Simulation summary

cubic HfO2 (space group Fm-3m), at 16 GPa by optB88-vdW → calculated smallest direct gap 3.963 eV; vs experiment: HfO2 (phase not stated) at ambient pressure: smallest direct gap 5.9 eV
B2 ScAl (space group Pm-3m) by DFT-r2SCAN → volume 19.1 Å³/atom
ZnCd2WN4 (space group Pc), +1.5% biaxial strain in the (001) plane by PBE0@PBE → calculated smallest direct gap 3.233 eV
MnPtNi6 (space group No. 123) by optB88-vdW → net moment 0.84 μB/atom
GeSSe (space group No. 186) by PBE+D3(BJ) → energy of formation -0.23 eV/atom
Cs3CuMnO4 (space group No. 63) by PBE+U → energy of formation -1.54 eV/atom
InGaAs2 (space group P3m1), +0.8% biaxial strain in the (0001) plane by DFT-PBEsol → calculated band gap 0.00 eV; vs experiment: Ga0.5In0.5As (alloy, F-43m): band gap 0.72 eV (polycrystal, 300 K, direct, n = 5e16 to 2.5e18 cm-3, photoconductivity)
SnS2 (stannic sulfide) (space group No. 122), shear strain of +1.2% between the [001] and [110] directions by DFT (LDA) → hole mass (harmonic mean over directions) 0.418 m_e, energy relative to the unstrained cell 0.233 meV/atom, shear stress 0.247 GPa
L12 Fe3Ni (space group Pm-3m) by DFT-PBEsol (remark: doubtful) → density 8.908 g/cm³, mean distance to the nearest neighbour 2.461 Å, lattice constant a 3.481 Å, mean distance from the Ni site to its 12 nearest neighbours 2.461 Å
In3GaAs2P2 (space group No. 115) by LAK (remark: doubtful: it includes the strain energy of another functional's geometry) → energy of formation -0.45 eV/atom
In2NSb (space group No. 166) by revPBE+D3(BJ) (remark: doubtful: it includes the strain energy of another functional's geometry) → energy of formation 0.30 eV/atom
K2ClBr (space group No. 166), under uniaxial strain of +3% in the [11-20] direction, other dimensions fixed by DFT-PBE → lowest optical phonon at the zone centre (negative if imaginary) 73.16 cm⁻¹
PbMo3C2Ge2 (space group No. 35) by DFT-PBE → energy of formation 0.66 eV/atom
Ge3Si5 (space group No. 38) by DFT (LDA) → lowest optical phonon at the zone centre (negative if imaginary) 77.10 cm⁻¹
Al3P2As (space group P3m1) by DFT-PBE → volume 21.8 Å³/atom
Mn6RuPdN2 (space group No. 123) by DFT-PBE (remark: doubtful) → lattice constant a 3.879 Å, lattice constant c 7.773 Å, density 8.025 g/cm³, mean distance to the nearest neighbour 2.093 Å
Ti2ZrMoSi4 (space group No. 6), +1.2% [100] uniaxial strain by DFT-PBE → longest distance from Si to its first shell of neighbours 2.859 Å, mean transverse strain -0.308 %
YNbCoZn (space group No. 38) by DFT-PBE → density 6.972 g/cm³, mean distance to the nearest neighbour 2.615 Å, lattice constant a 3.929 Å, lattice constant b 3.390 Å, lattice constant c 10.95 Å, mean distance from the Co site to its 5 nearest neighbours 2.602 Å
NbNi9Al2 (space group No. 123), -0.75% [100] uniaxial strain by optB88-vdW → volume 11.7 Å³/atom
CaCdO2 (space group P4/mmm) by HSE06@PBE → calculated smallest direct gap 2.569 eV; vs experiment: Cd0.5Ca0.5O (alloy, Fm-3m): optical gap 2.83 eV
Zn2SiO4 (zinc orthosilicate) (space group No. 122), +0.75% equibiaxial strain in (001) by DFT-r2SCAN → volume 11.4 Å³/atom; vs experiment: unstrained Zn2SiO4 (R-3): volume 12.46 Å³/atom (diffraction)
LaOs2Si2 (space group I4/mmm) by DFT-PBE → resistivity times mean free path, ρλ (along c) 9.708 10⁻¹⁶ Ω m²
InGa2AsSb2 (space group No. 119) by DFT (LDA) → energy of formation -0.12 eV/atom
Ba2TiSnO6 (space group No. 123), -0.8% equibiaxial strain in (100) by rigid-ion Morse (force field) → volume 13.3 Å³/atom
ZrSbS2 (space group No. 25) by DFT-r2SCAN (remark: doubtful: it includes the strain energy of another functional's geometry) → energy of formation -0.87 eV/atom
Li7Mn4CoO12 (space group No. 5), -1% equibiaxial strain in (001) by PET-OMat-S (machine-learned potential) (remark: not the ground state) → volume 8.7 Å³/atom
P2Pd (space group No. 139) by vdW-DF-C09 → volume 15.0 Å³/atom
PtCo3Ge2Si2 (space group No. 6), -1% [001] uniaxial strain by PET-OMat-S (machine-learned potential) → volume 13.4 Å³/atom
AsTaO4 (space group No. 31) by rSCAN → calculated band gap 2.37 eV
Cs2AuCuO2 (space group C2/m) by DFT-PBEsol → volume 27.4 Å³/atom
orthorhombic tritantalum pentanitride, -1% equibiaxial strain in (001) by DFT-PBEsol → lattice constant a 3.845 Å, lattice constant b 10.12 Å, lattice constant c 10.33 Å, density 10.13 g/cm³, mean distance to the nearest neighbour 1.984 Å, shortest distance from N to its first shell of neighbours 1.940 Å; vs experiment: Ta3N5 (Cmcm): a = 3.893, b = 10.264, c = 10.264 Å (diffraction, on the paper's own axes); unstrained Ta3N5 (Cmcm): density 9.85 g/cm³
Hg2ZnTe3 (space group No. 5) by DFT-PBEsol (remark: doubtful: the gap is so narrow that the bands may be inverted) → hole mass (harmonic mean over directions) 0.413 m_e